Calculated properties

compound & space group & case & functional & remark & result & measured \\
\hline
lithium silver palladium iodide (LiAgPdI6) & C2/c & - & HSE & - & calculated VBM–CBM gap 0.5 eV & - \\
radium gadolinium tungsten oxide (Ra2GdWO6) & I4/mmm & - & r2SCAN+U & - & crystallographic density Dx 9.39 g/cm^3; ΔE vs. competing phases -26 meV per atom & - \\
spinel ZnCo2O4 & - & - & r²SCAN & - & calculated VBM–CBM gap 1.6 eV & ZnCo2O4 (Fd-3m): band gap 1.3 eV (film, x-ray photoemission and absorption with optical spectroscopy) \\
MnVO2 & R-3m & - & r2SCAN+U & - & formation energy per atom -2.0 eV per atom & - \\
K2RhO2 & Immm & - & r2SCAN+rVV10 & the magnetic order is undecided & magnetization M 0.2 μB/atom & - \\
nickel iron titanium oxide (NiFe4Ti3O12) & P1 & - & r2SCAN+U & the magnetic order is undecided & maximum local magnetic moment 3.92 μB; magnetization 0.90 T; energetic preference for ferromagnetism over the lowest-lying alternative ordering -24.6 meV per magnetic atom & - \\
RbZr3I4Br2 & P-1 & - & r2SCAN+D3 & - & atomic volume 33 A^3/atom & - \\
molybdenum rhenium carbide (MoReC) & P6_3mc & - & GGA-PBE & - & atomic volume 12 A^3/atom & - \\
CsSrBi & Pnma & - & r2SCAN+rVV10 & - & bulk modulus K 20 GPa & - \\
lithium calcium hafnium oxide (Li2CaHfO4) & C2/m & - & GGA-PBEsol & - & formation energy per atom -2.8 eV per atom & - \\
CsNaHg2S3 & Pmm2 & - & G0W0@r2SCAN (with r2SCAN's spin-orbit coupling added) & - & calculated min. direct gap (G0W0, incl. SOC) 1.87 eV; calculated offset of the smallest direct gap above the band gap in G0W0 with SOC 0.02 eV & - \\
CsSbF6 & F-43m & - & HSE & - & magnetization M 0.0 μB/atom & - \\
potassium beryllium niobium oxide (KBeNbO4) & P6_3 & - & r²SCAN & - & crystallographic density Dx 3.13 g/cm^3; ΔE vs. competing phases 100 meV per atom; cohesive energy (E_coh) 5.94 eV per atom & - \\
Ag2SiP2 & I-42d & - & r²SCAN & - & formation energy per atom -0.1 eV per atom & - \\
Sr-Mg-Pd compound SrMg2Pd2 & I4/mmm & - & r²SCAN & - & crystallographic density Dx 5.01 g/cm^3; ΔE vs. competing phases 150 meV per atom; cohesive energy (E_coh) 3.14 eV per atom; density of states at the Fermi level 0.37 per eV per atom & - \\
lead tin selenide (PbSnSe2) & Pmc2_1 & - & r2SCAN+rVV10 & - & magnetization M 0.0 μB/atom & - \\
lanthanum tin telluride (La2SnTe3) & P4_2/nmc & - & HSEsol & - & formation energy per atom -1.5 eV per atom & - \\
orthorhombic Ti3Sn & - & - & GGA-PBE & - & atomic volume 18 A^3/atom & - \\
ScMoO3 & R3c & - & r2SCAN+U & - & maximum local magnetic moment 1.71 μB; magnetization 0.00 T; energetic preference for ferromagnetism over the lowest-lying alternative ordering -38 meV per magnetic atom & - \\
Li2CaSiSe4 & I-4 & - & r2SCAN+rVV10 & - & magnetization M 0.0 μB/atom & - \\
lutetium titanium oxide (Lu2TiO5) & P2_1/m & - & HSE & - & calculated Eg (direct) 5.20 eV & - \\
YSnAsP & P4/nmm & - & r²SCAN & - & atomic volume 24 A^3/atom & - \\
Y-Sc-Hf compound YSc2Hf6 & C2/m & spin-unpolarized & r²SCAN & - & atomic volume 24 A^3/atom & - \\
ZnMnF4 & I41md & - & r²SCAN & - & energetic preference for ferromagnetism over the lowest-lying alternative ordering -16 meV per magnetic atom & - \\
potassium silver phosphide (K2AgP) & Cmcm & - & r2SCAN+rVV10 & - & bulk modulus K 27 GPa & - \\
cesium gold selenide (Cs2Au2Se3) & C2/c & - & r2SCAN+rVV10 & the crystal is unstable & energy liberated on incorporation of O2 3.47 eV per molecule & - \\
iron titanium oxide (Fe2TiO4) & C2/m & - & r2SCAN+U & - & magnetization M 0.0 μB/atom & Fe2TiO4 (ulvöspinel, Fd-3m): saturation moment per atom 0.029 μB (in a saturating field, approximate; weak net moment of a nominal antiferromagnet) \\
MoF3 & R-3c & - & GGA-PBE & - & atomic volume 16 A^3/atom & volume 14.10 Å³/atom (diffraction) \\
palladium platinum telluride (PdPtTe4) & P-3m1 & - & r²SCAN & - & magnetization M 0.0 μB/atom & - \\
cobalt rhodium sulfide (Co2RhS4) & Imma & - & r²SCAN & - & crystallographic density Dx 5.16 g/cm^3; ΔE vs. competing phases 6 meV per atom; cohesive energy (E_coh) 4.39 eV per atom & - \\
Mg3TeSe2 & R3m & - & an optimally tuned hybrid (PBE-based) & - & tuned fraction of short-range exact exchange 43.8 %; mean-square spread of the Wannier orbital chosen for optimal tuning 2.78 Å² & - \\
rubidium gold bromide (RbAuBr2) & I4/mcm & - & r2SCAN+rVV10 & - & magnetization M 0.0 μB/atom & - \\